## hexagonal CuLi₂As (P6₃/mmc)
LDA results
average DOS within approximately ±0.2 eV of the Fermi level: 0.084 states/eV per atom

## tetragonal CdTi₂ (I4/mmm)
LDA results
average DOS within approximately ±0.2 eV of the Fermi level: 0.678 states/eV per atom
average Fermi velocity: 2.907 10⁵ m/s

## δ′-NbN (P63/mmc)
PBE results
average DOS within approximately ±0.2 eV of the Fermi level: 0.207 states/eV per atom
average Fermi velocity: 4.556 10⁵ m/s

## Hf4CN3 (Pm-3m)
PBE results
average DOS within approximately ±0.2 eV of the Fermi level: 0.263 states/eV per atom

## tetragonal Nb₂TiZrN₄ (I4̄m2)
revPBE results
average DOS within approximately ±0.2 eV of the Fermi level: 0.458 states/eV per atom

## hexagonal SnKP (P6₃/mmc), on the lattice of KZnP
LDA results
average DOS within approximately ±0.2 eV of the Fermi level: 0.561 states/eV per atom

## cubic ReO3 (Pm-3m), at 5 GPa
revPBE results
average DOS within approximately ±0.2 eV of the Fermi level: 0.216 states/eV per atom
average Fermi velocity: 8.778 10⁵ m/s

## tungsten
LDA results
average DOS within approximately ±0.2 eV of the Fermi level: 0.474 states/eV per atom
average Fermi velocity: 8.344 10⁵ m/s
unscreened plasma energy averaged over polarisation directions: 8.098 eV
ρ_0λ averaged over transport directions: 7.432 10⁻¹⁶ Ω m²
measured: plasma energy 6.4 eV; W (Im-3m): product of resistivity and mean free path 10.1 10⁻¹⁶ Ω m² (film, by Fuchs' model, Fuchs-Sondheimer fit of resistivity against thickness)

## cubic trivanadium silicide, at 3 GPa
PBE results
average DOS within approximately ±0.2 eV of the Fermi level: 1.508 states/eV per atom

## cubic SnPt₂Hf (Fm3̄m), on the lattice of HfNi2Sn
MS2 results
average DOS within approximately ±0.2 eV of the Fermi level: 0.441 states/eV per atom
average Fermi velocity: 6.564 10⁵ m/s

## L12 SnPt₃ (Pm3̄m), at 6 GPa
SCAN results
average DOS within approximately ±0.2 eV of the Fermi level: 0.289 states/eV per atom
average Fermi velocity: 3.469 10⁵ m/s

## cubic AlCu₂Ru (Fm3̄m), on the lattice of ZrCu2Al
PBEsol results
average DOS within approximately ±0.2 eV of the Fermi level: 0.719 states/eV per atom
average Fermi velocity: 3.343 10⁵ m/s
unscreened plasma energy averaged over polarisation directions: 4.290 eV
ρ_0λ averaged over transport directions: 10.85 10⁻¹⁶ Ω m²

## AlB2-type TaB2 (P6/mmm), -3% biaxial strain in the (11-20) plane, other dimensions held
PBE results
average DOS within approximately ±0.2 eV of the Fermi level: 0.311 states/eV per atom
average Fermi velocity: 9.161 10⁵ m/s
E_strain: 40.02 meV atom⁻¹
mean biaxial stress (tension positive): -25.35 GPa

## trigonal MoTiC (P3m1)
PBE results
average DOS within approximately ±0.2 eV of the Fermi level: 0.625 states/eV per atom
average Fermi velocity: 1.993 10⁵ m/s

## rhombohedral Ti₂CO (R3̄m), on the lattice of Ti2CN
AM05 results
average DOS within approximately ±0.2 eV of the Fermi level: 0.401 states/eV per atom
average Fermi velocity: 5.071 10⁵ m/s

## hcp Ru (P63/mmc)
rSCAN results
average DOS within approximately ±0.2 eV of the Fermi level: 0.765 states/eV per atom
average Fermi velocity: 6.827 10⁵ m/s

## MoTaNbC3 (I4mm)
PBEsol results
average DOS within approximately ±0.2 eV of the Fermi level: 0.386 states/eV per atom
isotropic shear modulus μ (Hill approximation): 208.1 GPa
Hill-averaged Young's modulus: 517.6 GPa
c11: 623.1 GPa
c12: 269.5 GPa
c13: 126.9 GPa

## hexagonal hafnium diboride
r2SCAN results
average DOS within approximately ±0.2 eV of the Fermi level: 0.096 states/eV per atom
unscreened plasma energy averaged over polarisation directions: 4.824 eV
ω_p (basal plane): 4.886 eV
intraband plasma frequency ω_p (E ∥ c): 4.697 eV
ρ_0λ averaged over transport directions: 21.77 10⁻¹⁶ Ω m²
basal-plane ρλ: 21.13 10⁻¹⁶ Ω m²

## WC-type zirconium monotelluride, +1.2% uniaxial strain along [0001]
PBE results
remark: doubtful
average DOS within approximately ±0.2 eV of the Fermi level: 0.152 states/eV per atom

## InTi₂C MAX phase, at 10 GPa
r2SCAN results
average DOS within approximately ±0.2 eV of the Fermi level: 0.281 states/eV per atom

## hexagonal molybdenum phosphide
PBE results
average DOS within approximately ±0.2 eV of the Fermi level: 0.406 states/eV per atom
average Fermi velocity: 6.020 10⁵ m/s
unscreened plasma energy averaged over polarisation directions: 5.389 eV
ω_p (basal plane): 5.090 eV
intraband plasma frequency ω_p (E ∥ c): 5.941 eV
ρ_0λ averaged over transport directions: 11.21 10⁻¹⁶ Ω m²

## Pb (Fm-3m)
PBEsol results
average DOS within approximately ±0.2 eV of the Fermi level: 0.489 states/eV per atom
average Fermi velocity: 14.33 10⁵ m/s
isotropic shear modulus μ (Hill approximation): 13.27 GPa
Hill-averaged Young's modulus: 36.44 GPa
c11: 57.30 GPa
c12: 43.39 GPa
measured: shear modulus 5.4 GPa (polycrystal, rolled), Young's modulus 16 GPa (fcc, 298 K), C11 48.3 GPa (single crystal, 293 K, flexural and torsional vibration), C12 40.3 GPa (single crystal, 298 K)

## ZrHfN2 (R-3m)
LDA results
average DOS within approximately ±0.2 eV of the Fermi level: 0.304 states/eV per atom
average Fermi velocity: 8.916 10⁵ m/s

## trigonal CaSi₂Ge₂ (P3̄m1), on the lattice of CaAl2Ge2
PBEsol results
average DOS within approximately ±0.2 eV of the Fermi level: 0.311 states/eV per atom
unscreened plasma energy averaged over polarisation directions: 4.840 eV
ω_p (basal plane): 4.997 eV
intraband plasma frequency ω_p (E ∥ c): 4.512 eV
ρ_0λ averaged over transport directions: 17.79 10⁻¹⁶ Ω m²
basal-plane ρλ: 18.03 10⁻¹⁶ Ω m²